PBEsol gives chalcopyrite copper gallium diselenide (under uniaxial strain of +1.6% in the [100] direction) (remark: doubtful: the gap is so narrow that the bands may be crossed or inverted) a calculated smallest direct gap of 0.095 eV. In experiments on unstrained CuGaSe2 (chalcopyrite, I-42d), the band gap is 1.67 eV (direct).
vdW-DF3-opt1 predicts that Ag2HfCl6 in #148 has a mean electron effective mass of 1.29 electron masses.
rVV10 predicts that ZrMoTe4 in #59 has a lowest optical phonon at the zone centre (negative if imaginary) of 16.26 cm⁻¹.
PBEsol predicts that Sc2ZrGa in #123 has a formation energy of -0.3 eV per atom.
HSE06 predicts that SnPbGeTe3 in Cc has a mean electron effective mass of 0.20 electron masses.
PBEsol predicts that TiOs2Pb in #225 has a volume of 16 Å³ per atom.
LDA gives ordered PtI0.5Br1.5 in #1 (-2% equibiaxial strain in (001)) a calculated band gap of 1.1 eV.
PBEsol predicts that vacancy-ordered double perovskite rubidium hexachlorostannate (under uniaxial strain of +1% in the [001] direction) (remark: without LO-TO splitting) has a highest zone-center phonon frequency of 301 cm⁻¹. In experiments on Rb2SnCl6 (Fm-3m), the highest zone-centre phonon is 318 cm⁻¹ (at room temperature, by Raman spectroscopy, on small crystals).
r²SCAN+D3(BJ) gives BeCdSnSiP4 in #82 a volume of 20 Å³ per atom.
r2SCAN predicts that Cd3Cu in #123 has a volume of 19 Å³ per atom.
r²SCAN+D3(BJ) predicts that VHfS4 in #187 has a density of states within about 0.2 eV of the Fermi level of 0.113 states/eV per atom, a spin polarisation near the Fermi level of 71.18 % and a largest spin moment on one atom of 1.113 μB.
SevenNet-l3i5 (machine-learned potential) predicts that Ti2VBi in P4/mmm (remark: doubtful: it relaxed to a cell whose proportions differ from the given one's by over 8%) has a volume of 18 Å³ per atom.